## trigonal selenium, -1% strain applied along the [0001] axis
PBE+D3(BJ) results
orientationally averaged effective hole mass (harmonic average): 0.231 m_e
ΔE vs. the undeformed cell: 0.460 meV/atom
uniaxial stress (+ tensile, − compressive): -0.675 GPa
experiment: unstrained Se (trigonal, P3121): hole mass = 1.4 m_e (density-of-states)

## WSTe, nanosheet, biaxial in-plane strain ε = -0.5%
PBE results
remark: doubtful
CBM depth below vacuum: 3.02 eV

## zinc silicon nitride (R3m)
PBEsol results
atomic volume: 10.5 A^3/atom

## Hg2GeSe4 (Aem2)
PET-OMAD-S (machine-learned potential) results
B_0: 33 GPa

## ZrSiO4 (Cmmm)
rigid-ion Morse (force field) results
B_0: 286 GPa
experiment: ZrSiO4 (zircon, tetragonal, I41/amd): bulk modulus = 227 GPa (single crystal, high-pressure single-crystal XRD)

## platinum monogermanide (R-3m)
LDA results
mass density: 10.96 g/cm³
average nearest-neighbour interatomic distance: 2.352 Å
unit-cell edge length a: 4.257 Å
lattice parameter c: 15.51 Å
mean Pt-site bond distance (CN = 4): 2.438 Å

## Ga2GeSiO7 (Cm)
PBE results
mass density: 4.627 g/cm³
average nearest-neighbour interatomic distance: 1.729 Å
unit-cell edge length a: 6.587 Å
lattice parameter b: 8.128 Å
lattice parameter c: 4.994 Å
lattice angle β of the conventional cell: 109.0 deg

## Bi4S3Te3 (R3m), under biaxial strain of +1% in the (0001) plane
PBE+D3(BJ) results
atomic volume: 29.4 A^3/atom

## Zn2Hg3Se2Te3 (R3m)
PET-OMAD-S (machine-learned potential) results
C44: 13.83 GPa

## Cd3SeTe2 (P-6m2)
HSE03 results
computed bandgap: 0.00 eV

## MoTa4S8 (P-3m1), +2.25% strain applied along the [0001] axis
PBE+D3(BJ) results
atomic volume: 17.6 A^3/atom

## AgTa (Cmmm)
PET-OMat-S (machine-learned potential) results
remark: without LO-TO splitting
maximum zone-center phonon frequency (no LO-TO splitting): 159 cm^-1

## Y3In3AlGaN8 (Cm)
LDA results
remark: doubtful
orientationally averaged effective hole mass (harmonic average): 0.897 m_e

## PtZrSe4, nanosheet
PBEsol results
valence band maximum below the vacuum level: 5.54 eV

## Pt2LaSi (R-3m)
PBEsol results
atomic volume: 19.9 A^3/atom

## fcc Ir (Fm-3m)
SevenNet-l3i5 (machine-learned potential) results
Voigt–Reuss–Hill shear modulus: 122.7 GPa
modulus of elasticity (Hill average): 329.9 GPa
C11: 461.6 GPa
C12: 300.5 GPa
C44: 162.6 GPa
Poisson's ratio ν_H in the Hill approximation: 0.345
experiment: shear modulus = 209 GPa (polycrystal, 298 K), Young's modulus = 510 GPa, C11 = 599.47 GPa (single crystal, 298 K), C12 = 242 GPa (fcc, 298 K), C44 = 256 GPa (single crystal, 300 K), Poisson's ratio = 0.26 (fcc, 298 K, annealed)